Simulation summary

Sn3SiC4 (P-43m) | PBE | orientationally averaged effective hole mass (harmonic average): 0.488 m_e
MgGeSSe (R3m) | rSCAN | orientationally averaged effective hole mass (harmonic average): 0.699 m_e
YScB2O6 (R-3) | r²SCAN | orientationally averaged effective hole mass (harmonic average): 1.685 m_e
CdTe | r²SCAN | orientationally averaged effective hole mass (harmonic average): 0.206 m_e | melting temperature: 1289 K [expt.: hole mass = 0.72 mₑ (of the heavy hole), melting point = 1090 °C (zincblende)]
LaYTaNbO8 (P2), +1.5% biaxial strain in (001), no Poisson relaxation | PBEsol | orientationally averaged effective hole mass (harmonic average): 1.843 m_e | strain-induced change in total energy: 5.117 meV/atom | avg. in-plane stress (+ = tension): 4.514 GPa
MgCd2MnS4 (Pm) | PBE | orientationally averaged effective hole mass (harmonic average): 0.531 m_e | maximum local spin moment: 4.192 μ_B
LiTaO3 (R-3c) | PBE | orientationally averaged effective hole mass (harmonic average): 1.795 m_e
spinel CdRh2O4 | r²SCAN | orientationally averaged effective hole mass (harmonic average): 2.636 m_e
LiCl (Fm-3m), at 3 GPa | LDA | orientationally averaged effective hole mass (harmonic average): 1.116 m_e
BiSbO4 (P21/c), -4.5% biaxial strain in (001), no Poisson relaxation | PBEsol | orientationally averaged effective hole mass (harmonic average): 1.359 m_e | strain-induced change in total energy: 38.80 meV/atom | avg. in-plane stress (+ = tension): -9.259 GPa
SnBr4 (P21/c), at 6 GPa | rev-vdW-DF2 | orientationally averaged effective hole mass (harmonic average): 0.633 m_e
InYAl2N4 (P-42m) | PBEsol | orientationally averaged effective hole mass (harmonic average): 1.320 m_e | modulus of rigidity (Hill average): 55.10 GPa | Young's modulus E in the Hill approximation: 147.9 GPa | c11: 197.2 GPa | c12: 131.0 GPa
YInAlN3 (P3m1), -3% biaxial strain in the (0001) plane, other dimensions held | WC | orientationally averaged effective hole mass (harmonic average): 0.703 m_e
BaHfO2S (P4/mmm), lattice parameters set to PbHfO2S values | PBE (remark: doubtful) | orientationally averaged effective hole mass (harmonic average): 1.524 m_e
NaLiTaNbO6 (C2) | optB88-vdW (remark: doubtful) | orientationally averaged effective hole mass (harmonic average): 1.892 m_e
Sc2GaAlO6 (P-6m2), at 16 GPa | LDA | orientationally averaged effective hole mass (harmonic average): 1.050 m_e